DFT results

MgV2O3 (P-3m1)
functional: r2SCAN+U
volume: 9.8 Å³/atom

KNaCdTe2 (#115)
functional: HSEsol
volume: 38.8 Å³/atom

SrNiO2 (#63)
functional: r2SCAN+U
volume: 13.8 Å³/atom
measured: volume = 14.34 Å³/atom (diffraction)

Fe4Co2IrPt (#123)
functional: DFT (r2SCAN)
volume: 12.8 Å³/atom